Task: estimate the HSE result for intermetallic Rh5Pt (No. 123).
Answer: density of electronic states g(E) within roughly 0.4 eV on either side of the Fermi level 0.964 states/eV per atom

Q: What does WC give for beta1-Cu3Al (No. 225) (+0.75% biaxial strain in the (110) plane)?
A: The atomic volume is 12 Å^3/atom.

Q: What does MACE-MPA-0 (machine-learned potential) give for lanthanum rhodium indium germanide (La2RhIn4Ge2) (No. 139)?
A: The elastic modulus C44 is 30.04 GPa, the Poisson's ratio (Voigt–Reuss–Hill average) is 0.275, the polycrystalline longitudinal elastic wave velocity vl is 3.825 km/s, the aggregate shear-wave velocity VS is 2.131 km/s and the Debye temperature from elastic constants is 242.0 K.

Q: What does revTPSS give for PdIn2 (I4/mcm)?
A: The calculated electronic band gap is 0.0 eV.

Task: estimate the HISS result for La4AsTe7 (No. 115).
Answer: density of electronic states g(E) within roughly 0.4 eV on either side of the Fermi level 0.138 states/eV per atom

Q: What does HSE give for CsKMoOF5 (Imm2) (+1% biaxial strain in the (010) plane)?
A: The net spin moment is 0.1 μ_B/atom.

Q: What does HSE give for nickel zinc oxide (NiZn2O4) (No. 74) (-0.75% biaxial strain in the (010) plane) (remark: doubtful)?
A: The calculated minimum direct energy gap is 0.944 eV.

Task: estimate the rVV10 result for USbSe (No. 129).
Answer: atomic volume 27 Å^3/atom
As measured, it has a volume of 25.20 Å³/atom (diffraction).

Q: What does GGA-PBEsol give for intermetallic Ba5AuZn4 (No. 123) (remark: without LO-TO splitting)?
A: The ω_max(Γ) is 105 1/cm.

Task: estimate the PET-OMat-S (machine-learned potential) result for Ta2Nb2Ni5 (Immm) (on the lattice of Ta2Nb2Ir5).
Answer: incompressibility 62 GPa

Task: estimate the HISS result for MnB2GeO6 (No. 148) (spins alternating (10-11) planes).
Answer: net spin moment 0.0 μ_B/atom

Task: estimate the r²SCAN+D3(BJ) result for ZnAl2Se4 (R-3m) (remark: doubtful: two programs disagree under rev-vdW-DF2).
Answer: lattice parameter c 38.34 Å

Task: estimate the GGA-PBEsol result for titanium cobalt silicide (TiCo2Si6) (No. 164).
Answer: density of electronic states g(E) within roughly 0.2 eV on either side of the Fermi level 0.354 states/eV per atom

Q: What does PET-OMat-S (machine-learned potential) give for intermetallic Hf2Mn4Al3 (No. 164)?
A: The G_VRH is 61.80 GPa, the Young's modulus (Voigt–Reuss–Hill average) is 162.4 GPa, the elastic modulus C11 is 255.0 GPa, the elastic modulus C12 is 97.87 GPa, the elastic modulus C13 is 78.87 GPa and the elastic modulus C33 is 289.4 GPa.

Q: What does GGA-PBEsol give for titanium selenide (TiSe) (No. 194) (on the lattice of TiPo) (remark: without LO-TO splitting)?
A: The ω_max(Γ) is 127 1/cm.

Q: What does HSE give for fluorite-type AmO2?
A: The atomic volume is 13 Å^3/atom.
Experiment gives it a volume of 12.95 Å³/atom (diffraction).

Task: estimate the LDA result for La2Ni3MnGa4 (P-4m2).
Answer: net spin moment 0.2 μ_B/atom

Task: estimate the GGA-PBEsol result for zinc blende SiSn.
Answer: conduction-band effective mass 0.13 m_e

Task: estimate the optB88-vdW result for MoOCl4 (No. 79).
Answer: atomic volume 23 Å^3/atom

Task: estimate the r²SCAN+D3(BJ) result for titanium niobium tin sulfide (TiNbSn2S8) (No. 10).
Answer: mean distance between the niobium site and the 6 closest atoms 2.475 Å

Q: What does GGA-PBEsol give for K2BaMnV2O8 (No. 164) (-2% biaxial strain in the (11-20) plane)?
A: The net spin moment is 0.4 μ_B/atom.

Q: What does GGA-PBEsol give for cesium rubidium tin iodide (CsRbSnI6) (No. 129)?
A: The mass per unit volume is 4.796 g cm⁻³, the mean NN distance is 3.134 Å, the unit-cell edge length a is 8.174 Å and the lattice parameter c is 11.38 Å.

Task: estimate the r²SCAN result for barium hafnium oxide (Ba5Hf4O13) (No. 139) (+2% uniaxial strain along [001]).
Answer: unit-cell edge length a 4.146 Å, lattice parameter c 39.20 Å, mass per unit volume 7.928 g cm⁻³, mean NN distance 2.261 Å, minimum distance from Hf to its nearest neighbors 2.073 Å and longest Hf–X distance (X = first-shell neighbor) 2.142 Å

Q: What does r²SCAN+rVV10 give for Nb3Ru5Cu4 (Pmmm)?
A: The density of electronic states g(E) within roughly 0.4 eV on either side of the Fermi level is 0.627 states/eV per atom.

Q: What does PET-OMat-S (machine-learned potential) give for intermetallic Ta12NiRh3 (No. 202)?
A: The polycrystalline longitudinal elastic wave velocity vl is 4.499 km/s, the aggregate shear-wave velocity VS is 2.318 km/s and the Debye temperature from elastic constants is 300.4 K.

Q: What does GGA-PBEsol give for MgZrCoIn (P4222)?
A: The mass per unit volume is 6.840 g cm⁻³, the mean NN distance is 2.750 Å, the unit-cell edge length a is 6.586 Å and the lattice parameter c is 6.477 Å.

Task: estimate the optB88-vdW result for WSTe (No. 186).
Answer: G_VRH 34.41 GPa, Young's modulus (Voigt–Reuss–Hill average) 84.04 GPa, elastic modulus C11 177.1 GPa, elastic modulus C12 39.68 GPa and elastic modulus C13 12.04 GPa

Task: estimate the r²SCAN result for tantalum molybdenum boride (TaMoB) (No. 63).
Answer: calculated electronic band gap 0.0 eV

Task: estimate the PET-OMat-S (machine-learned potential) result for CrBO4 (No. 82).
Answer: atomic volume 13 Å^3/atom

Q: What does GGA-PBEsol give for indium bismuth selenide (In2BiSe) (No. 166) (remark: without LO-TO splitting)?
A: The ω_max(Γ) is 117 1/cm.

Task: estimate the r²SCAN result for Cu2HgSiO4 (Pmn21) (-0.75% uniaxial strain along [010]).
Answer: strain energy 0.144 meV per atom and uniaxial stress (+ tensile, − compressive) -0.432 GPa

Task: estimate the r²SCAN result for AgPbSBr (No. 129) (remark: doubtful: it includes the strain energy of another functional's geometry).
Answer: formation energy from the elements -0.3 eV atom⁻¹